formula, symmetry, case, lab value, theory, computed electronic band gap [eV]
olivine-type Mg2SnS4, -, -, "band gap 2.05 eV (orthorhombic, approximate)", DFT (PBE), 2.10
Co3NiSiPb, "P3m1, trigonal", -0.5% uniaxial strain along [0001], -, r2SCAN+rVV10, 0.00
SnSrHf2O6, "Amm2, orthorhombic", -, -, PBE0@PBE, 5.23
Sn2S3Se, "Cm, monoclinic", "+1.5% biaxial strain in the (100) plane, other dimensions held", -, HSE06@PBE, 1.65
CdPO3, "R3, rhombohedral", -, -, PBE0@PBE, 3.01
InGaS2, -, "ultrathin sheet, on the lattice of InGaSe2", -, DFT (r2SCAN), 1.49
2H-WS2, P63/mmc, -, "band gap 1.3 eV (single crystal, p-type)", r2SCAN+rVV10, 1.13
Si2GeC, "Cm, monoclinic", +1% uniaxial strain along [010], -, DFT (PBEsol), 0.00
Ga3Al2As5, "R3m, rhombohedral", -, "Al0.40Ga0.60As (alloy, F-43m): band gap 1.92 eV (film, 296 K, band-edge photoluminescence peak energy, composition by AES)", PBEsol+D3, 0.92
Na2TaNbO6, "P4/m, tetragonal", +2% biaxial strain in the (001) plane, -, DFT (PBE), 1.89
ScGaN2, C2/m, "+3% biaxial strain in the (001) plane, other dimensions held", -, DFT (PBE), 1.10
InAl2As3, "P3m1, trigonal", -, -, DFT (PBEsol), 0.79
lanthanum scandate (LaScO3), "P-3m1, trigonal", on the lattice of LaYO3, unstrained LaScO3 (Pnma): band gap 6.0 eV (onset of optical conductivity), AM05, 2.98
aluminum antimonide (AlSb), -, -, band gap 1.6 eV, PW91, 1.25
titanium dioxide-II, "Pbcn, orthorhombic", -1% uniaxial strain along [010], "TiO2 (Pbcn): band gap 3.18 eV (powder, nanostructure, valence-loss EELS and UV-VIS diffuse reflectance)", GFN1-xTB (tight binding), 2.02
Sc2Ge2Te5, P-3m1, -1.5% uniaxial strain along [1-100], -, rVV10, 0.55